Simulation summary

silicon carbide (P3m1), +2.25% shear strain between [0001] and [1-100]; PBEsol; wavenumber of the lowest-lying optical phonon at the Brillouin zone centre (negative if imaginary) 161.1 1/cm; relative permittivity ε_r (electronic contribution, averaged over directions) 7.167; direction-averaged n(0) 2.677 [lab value: unstrained SiC (3C, F-43m): electronic permittivity = 6.52 (300 K); unstrained SiC (phase not stated): refractive index = 2.7 (at 488 nm, 298 K)]
GeS2 (I-42d); PBEsol+SOC; calculated bandgap energy 2.51 eV [lab value: GeS2 (amorphous): optical gap = 3.2 eV (298 K, approximate)]
W3Mo4 (R3m); PET-OMAD-S (machine-learned potential) (remark: without LO-TO splitting); ω_max(Γ) 226 1/cm
NiAs-type chromium monotelluride, spins alternating (0001) planes; PBE; maximum site-projected spin moment 2.946 μ_B [lab value: CrTe (NiAs type, P63/mmc): ordered moment = 2.45 μB (for Cr)]
hexagonal zinc sulfide, +1% biaxial strain in the (0001) plane; r²SCAN; (0001) out-of-plane strain -0.564 %
Li6CSe (P-6m2); LDA; density of electronic states g(E) within roughly 0.2 eV on either side of the Fermi level 0.105 states/eV per atom
hcp lead (P6_3/mmc); r²SCAN; C33 53.74 GPa; C44 5.53 GPa; ν (Hill average) 0.408; polycrystalline longitudinal sound velocity 2.218 km s⁻¹; polycrystalline shear wave velocity 0.876 km s⁻¹; Debye temperature from elastic constants 94.09 K [lab value: Pb (Fm-3m): Poisson's ratio = 0.43 (isotropic), longitudinal speed of sound = 1.96 km/s (bulk material), transverse speed of sound = 690 m/s (298 K, rolled), Debye temperature = 90 K (calorimetric)]
SnGe2Si5 (P3m1), -0.8% biaxial strain in the (0001) plane; r²SCAN; (0001) out-of-plane strain 0.312 %
B2 MnNi (Pm-3m), at 15 GPa; PBEsol; ω_p ∥ c 5.853 eV; ρ_0λ averaged over transport directions 6.978 10⁻¹⁶ Ω m²; in-plane ρλ product 6.977 10⁻¹⁶ Ω m²; ρλ along the c-axis 6.980 10⁻¹⁶ Ω m²
TiNbRu4Al2 (R-3m), +0.5% biaxial strain in the (0001) plane; LDA; density of electronic states g(E) within roughly 0.2 eV on either side of the Fermi level 0.553 states/eV per atom
MgS (P63mc), -1.2% biaxial strain in the (0001) plane; PET-OMAD-S+D3(BJ) (machine-learned potential); mean atomic volume 21.6 A^3/atom [lab value: unstrained MgS (Fm-3m): volume = 17.61 Å³/atom (diffraction)]
pentlandite nonacobalt octasulfide, -1.5% biaxial strain in the (110) plane; r²SCAN; calculated bandgap energy 0.00 eV [lab value: unstrained Co9S8 (Fm-3m): band gap = 0 eV (metallic, no gap)]
MoS3Se3Sn2 (Cm); r2SCAN+rVV10; formation energy -0.48 eV/atom
CsNa2CuS2 (P4mm); r²SCAN; calculated minimum vertical band gap 0.969 eV
NaLaHf2O6 (Amm2); PBE; electron effective mass 1.00 m_e
ordered Si2.5Sn0.5C2 (R3m), at 10 GPa; PBEsol; density of electronic states g(E) within roughly 0.2 eV on either side of the Fermi level 0.264 states/eV per atom
ordered Cd0.5Hg0.5Te (P-4m2), +1% biaxial strain in the (100) plane; SevenNet-0+D3(BJ) (machine-learned potential); E_strain 1.035 meV per atom; average of the two in-plane principal stresses (tension taken as positive) 0.470 GPa
ordered HfS0.5Se1.5 (P-3m1), P-3m1 order with 12% unlike pairs; PBE+D3(BJ); mean atomic volume 23.5 A^3/atom
ordered InTe0.5Se0.5 (Cm), -1.6% uniaxial strain along [100]; PBE+D4 (remark: doubtful: the gap is so narrow that the bands may be inverted); reciprocal of the direction-averaged inverse hole effective mass 0.107 m_e
Al3Ir2Mn3 (P-6m2); SevenNet-0 (machine-learned potential); formation energy -0.42 eV/atom
α-zirconium (P6_3/mmc); PBEsol; B_0 99 GPa [lab value: bulk modulus = 94.5 GPa (adiabatic, ultrasonics)]
AlGa3O8Zn2 (R-3m); PBE0@PBE; calculated bandgap energy 5.41 eV
CuFeSeTe (Pmm2); LDA (remark: doubtful: it includes the strain energy of another functional's geometry); formation energy -0.04 eV/atom
wurtzite GaN (P63mc), +4.5% biaxial strain in the (0001) plane; PBE; mean atomic volume 12.6 A^3/atom [lab value: unstrained GaN (P63mc): volume = 11.52 Å³/atom (diffraction)]
YSc3Al2N6 (C2), +1% biaxial strain in the (001) plane; PBE; lattice constant a 5.589 Å; cell length b 9.478 Å; lattice parameter c 5.515 Å; D_calc 4.414 g/cm^3; average nearest-neighbor distance 2.146 Å; minimum distance from N to its nearest neighbors 2.053 Å
Ge4Ni3Pd (Pm), -2.25% uniaxial strain along [001], other dimensions held; SevenNet-0 (machine-learned potential); E_strain 3.527 meV per atom; applied uniaxial stress (σ > 0 for tension) -3.542 GPa
potassium antimonide (P6_3/mmc); GW (G₀W₀@PBEsol); calculated bandgap energy 0.75 eV [lab value: band gap = 1.1 eV (hexagonal, Na3As type, n-type)]
ordered PtGe0.5Si0.5 (Cm); PET-OMat-S (machine-learned potential) (remark: without LO-TO splitting); ω_max(Γ) 379 1/cm
rocksalt yttrium monotelluride; PBE; B_0 62 GPa [lab value: bulk modulus = 67 GPa (powder, high-pressure energy-dispersive XRD)]
NbSi4Ti3 (Pmmm), +1% biaxial strain in the (001) plane; PBEsol; maximum first-shell Nb–neighbour separation r_max 2.879 Å; (001) out-of-plane strain -1.010 %
double perovskite Ca2O6SiTi, +4.5% biaxial strain in the (001) plane; PBE; electron effective mass 1.10 m_e
AgNaS (Pnma); PBE (remark: without LO-TO splitting); ω_max(Γ) 269 1/cm